Calculations on rutile-type zinc(II) fluoride with GLLB-SC (remark: doubtful) yield a hole effective mass (harmonic mean over directions) of 1.765 m_e.

With r²SCAN, we obtain for In2GaP3 (P3m1) a volume of 23.9 Å3/atom.

With r²SCAN, we obtain for Ga3InP3Sb (No. 25) a formation enthalpy of -0.35 eV per atom.

With GGA-PBE, we obtain for the rubidium yttrium titanium oxide RbYTiO4 (No. 107) (remark: doubtful) a hole effective mass (harmonic mean over directions) of 3.760 m_e.

With r²SCAN, we obtain for an isolated sheet of hafnium tin selenide HfSnSe4 an E_vac − E_F of 5.94 eV.

With WC, we obtain for Cu2GaAlO4 (P-3m1) a m_e* of 0.52 m_e.

With GGA-PBEsol, we obtain for the cesium platinum carbide Cs2PtC2 (No. 164) (+3% uniaxial strain along [0001]) an average transverse strain of -0.542 %.

Calculations on an isolated sheet of Ge2MoCrSe6 with GGA-PBE (remark: not the ground state) yield a net magnetic moment μ of 0.60 μB/atom.

With GGA-PBEsol, we obtain for tungsten tetraboride (No. 71) a volume of 8.5 Å3/atom. As measured, WB4 (P63/mmc) has a volume of 7.42 Å³/atom (diffraction).

With PBE+D4, we obtain for Zn4S3O (P-43m) a volume of 17.5 Å3/atom.

With GFN1-xTB (tight binding), we obtain for WNbS2Se2 (P3m1) (+2.4% biaxial strain in the (0001) plane, other dimensions held) a DOS within ~0.2 eV of E_F of 0.806 states/eV per atom, an E_strain of 10.95 meV/atom and a half-trace of the in-plane stress tensor (compression negative) of 3.825 GPa.

Calculations on ordered Sn1.5Ge0.5C (No. 119) (+1.5% uniaxial strain along [110]) with GGA-PBEsol yield an E_strain of 1.377 meV/atom and a longitudinal stress in uniaxial tension (+) or compression (−) of 1.532 GPa.

Calculations on magnesium tin nitride (No. 160) with PW91 yield a C44 of 43.82 GPa, a ν_VRH of 0.289, a polycrystalline P-wave velocity of 6.082 km s⁻¹, a polycrystalline transverse sound velocity of 3.314 km s⁻¹ and a Debye temperature (elastic) of 447.3 K.

Calculations on Al8Se5S3 (Cm) with LDA (remark: doubtful) yield a m_e* of 0.48 m_e.

Calculations on TeGeO4 (No. 65) with GGA-PBEsol yield a m_e* of 0.83 m_e.

With PET-OMAD-S+D3(BJ) (machine-learned potential), we obtain for wurtzite gallium(III) antimonide (No. 186) (+1% biaxial strain in the (0001) plane) a volume of 27.9 Å3/atom.

With GGA-PBE, we obtain for hexagonal manganese monotelluride (-1% biaxial strain in the (0001) plane) an a of 4.046 Å, a c-axis lattice parameter of 6.460 Å, a crystal density of 6.619 g/cm3, a mean NN distance of 2.840 Å, a min. Mn–1NN distance of 2.840 Å and a longest Mn–neighbour distance in the first coordination sphere of 3.230 Å. As measured, unstrained MnTe (NiAs type, P63/mmc) has a = 4.132, c = 6.712 Å. As measured, unstrained MnTe (hexagonal, P63/mmc) has a density of 6 g/cm³ (298 K).

With GGA-PBEsol, we obtain for ScGaAl2N4 (P-42m) (-0.8% biaxial strain in the (001) plane) (remark: without LO-TO splitting) a highest phonon wavenumber at q = 0 (without LO–TO splitting) of 704 cm^-1.

With GGA-PBEsol, we obtain for wurtzite-derived beta-copper(I) gallium oxide (-0.5% biaxial strain in the (100) plane) (remark: without LO-TO splitting) a highest phonon wavenumber at q = 0 (without LO–TO splitting) of 681 cm^-1. Measurements on unstrained CuGaO2 (rhombohedral delafossite, R-3m) find a highest zone-centre phonon of 729 cm⁻¹ (Raman spectroscopy).

With PBE+rVV10L, we obtain for alpha-cristobalite silicon(IV) oxide (No. 92) a theoretical bandgap energy of 5.48 eV. As measured, SiO2 (phase not stated) has a band gap of 9.0 eV (300 K).

Calculations on elemental gallium (No. 64) (+2% uniaxial strain along [010], other dimensions held) with GGA-PBEsol yield a lowest zone-centre optic mode frequency (negative when imaginary) of 67.48 cm^-1.

With HSE, we obtain for AuInCr4Se8 (F-43m) a net magnetic moment μ of 0.86 μB/atom.

Calculations on rock-salt scandium(III) nitride with r2SCANh (remark: doubtful: the step to a band edge, which was taken from another method's bands, may not hold here) yield a theoretical bandgap energy of 0.95 eV. Measurements on it find a band gap of 0.9 eV.

Calculations on full-Heusler MnRu2Si with GGA-PBE yield a net magnetic moment μ of 0.75 μB/atom.

With LDA, we obtain for the potassium zinc phosphide K4ZnP2 (No. 20) (+4.5% biaxial strain in the (001) plane, other dimensions held) (remark: doubtful) a hole effective mass (harmonic mean over directions) of 1.284 m_e.

With PET-OMAD-S (machine-learned potential), we obtain for ordered CdS0.5Se0.5 (No. 156) a lowest zone-centre optic mode frequency (negative when imaginary) of 36.44 cm^-1.

Calculations on CaCO3 (Ama2) (at 10 GPa) with LDA yield a volume of 9.9 Å3/atom. Experiment gives CaCO3 (Ama2) at ambient pressure a volume of 12.22 Å³/atom (diffraction).

With LDA, we obtain for the ruthenium cobalt nickel silicide RuCo3NiSi10 (No. 8) a DOS within ~0.4 eV of E_F of 0.357 states/eV per atom.

Calculations on intermetallic PtMg2 (No. 225) with GGA-PBE yield a C44 of 23.03 GPa.

Calculations on NbNi3 (I4/mmm) (at 6 GPa) with PW91 yield a DOS within ~0.2 eV of E_F of 0.405 states/eV per atom and a mean Fermi speed of 4.140 10⁵ m/s.

Calculations on Sc4AlN5 (R-3m) with SevenNet-0+D3(BJ) (machine-learned potential) (remark: without LO-TO splitting) yield a highest phonon wavenumber at q = 0 (without LO–TO splitting) of 750 cm^-1.

Calculations on the ruthenium cobalt nickel silicide RuCo2Ni2Si10 (No. 107) (-0.75% biaxial strain in the (001) plane) with PW91 yield a DOS within ~0.4 eV of E_F of 0.286 states/eV per atom.